First-principles data

Experiment gives bulk AlP (zincblende, F-43m) a smallest direct gap of 3.62 eV (298 K). Within DFT-PBEsol, the (10-10) face of 2H-aluminum monophosphide (film 10.0 angstroms in thickness) is found to have a theoretical direct gap E_g,dir of 1.873 eV.
Within DFT-PBEsol, the (010) surface of In4GaPAs4 (Imm2) (4.2 Å film) is found to have a theoretical E_gap of 0.89 eV.
When Na2SO4 (Fddd) is measured, the volume is 12.67 Å³/atom (diffraction). thenardite (disodium sulfate) (Fddd) was studied in DFT (r2SCAN), where its cell volume per atom equals 12.5 Å^3/atom.
The (110) surface of SnSi3 (C2/m) (3.9 Å film, hydrogen-capped) was studied in DFT (r2SCAN), where its IP equals 5.96 eV.
Within MACE-MPA-0 (machine-learned potential), Ru2Fe2PdNi3 (P4mm) is found to have a C44 of 132.4 GPa and a Voigt-Reuss-Hill Poisson ratio ν_VRH of 0.308.
A Ga_Cu⁰ center in CuGaI4 (I-4) (30-atom supercell, referenced to the pure elements) was studied in DFT-PBEsol, where its defect formation enthalpy ΔH_f equals 0.47 eV.
Within DFT (LDA), a Zn_Ga center in GaN3ScY (P3m1) (substitution level 1/4) (remark: doubtful) is found to have a total spin magnetic moment of the cell of 0.295 Bohr magnetons and a max. atomic spin moment m_s of 0.027 Bohr magnetons.
Within DFT (r2SCAN), a 2D sheet of HSi3 is found to have a theoretical direct gap E_g,dir of 2.182 eV.